Simulation summary

## LaLi4Na2Sb2As (space group R3m)
r²SCAN+rVV10 results
net magnetic moment: 0.00 μB/atom

## cubic perovskite PaRbO3, (100) surface
r²SCAN+rVV10 results
surface energy: 1.06 J/m2

## rhodium vanadate (space group C2/m)
r²SCAN+U results
calculated band gap: 1.33 eV

## In3Nb3Ta12N7 (space group P-31m)
r2SCAN results
net magnetic moment: 0.00 μB/atom

## LuNiO3 (space group P21/c)
r²SCAN+U results
bulk modulus: 201 GPa

## BP (space group R3m)
HSE06 results
calculated band gap: 2.05 eV
measured: BP (F-43m): band gap 2.0 eV (300 K)

## Ti5KSe8 (space group C2/m), (20-1) surface, slab: large
RPBE results
adsorption energy of H by RPBE: 0.57 eV
adsorption energy of S by RPBE: -0.34 eV
adsorption energy of H less that of S by RPBE: 0.91 eV

## InBeMgLiTe4 (space group I-4)
r²SCAN+rVV10 results
density: 4.62 g/cm³
energy above competing phases: 20 meV/atom
cohesive energy: 3.21 eV/atom

## sodalite-type tetracalcium trialuminate
HSE06 results
net magnetic moment: 0.00 μB/atom

## Y3Pd5 (space group Cmcm)
r2SCAN results
volume: 19.6 Å³/atom

## Pb2GeO6 (space group Pbcn)
r2SCAN results
density: 8.74 g/cm³
energy above competing phases: 11 meV/atom
cohesive energy: 4.20 eV/atom

## Ba2Ti3O8 (space group Cmmm), (100) surface
r2SCAN results
surface energy: 0.95 J/m2

## MgLiB3C3 (space group R-3c)
r2SCAN results
formation energy: -0.26 eV/atom

## WTeO6 (space group R-3), neutral O vacancy, O-rich
r²SCAN+U results
formation energy: 2.06 eV

## Sc2Ge3Br12 (space group P-31m), start: r²SCAN
GW (G0W0@r²SCAN) results
calculated band gap: 3.85 eV

## CoRb3Se3 (space group Cmce)
r²SCAN+rVV10 results
volume: 33.5 Å³/atom

## Al2CaC2 (space group P-3m1)
r2SCAN results
electronic permittivity by r2SCAN: 7.98

## Mo6PuS8 (space group R-3)
r2SCAN results
volume: 18.4 Å³/atom

## MoTa3S6 (space group P6322)
r²SCAN+D4 results
density: 7.86 g/cm³
energy above competing phases: 19 meV/atom
states at Fermi level: 0.11 per eV per atom

## AlAuTe2 (space group I-42d)
r2SCAN results
formation energy: -0.35 eV/atom

## Si6Se (space group I-4m2)
r²SCAN+rVV10 results
volume: 21.1 Å³/atom

## Ba16O17 (space group I4/mmm)
r2SCAN results
shear modulus: 37 GPa
Young's modulus: 95 GPa

## NiBaGeO (space group P4/nmm), compare: mixture
PBEsol results
volume in PBEsol: 17.39 Å³ per atom
formation energy in PBEsol: -1.421 eV per atom
largest moment on an atom in PBEsol: 0.00 μB

## Cr2AlN3 (space group P-3m1)
r²SCAN+rVV10 results
shear modulus: 208 GPa
Young's modulus: 499 GPa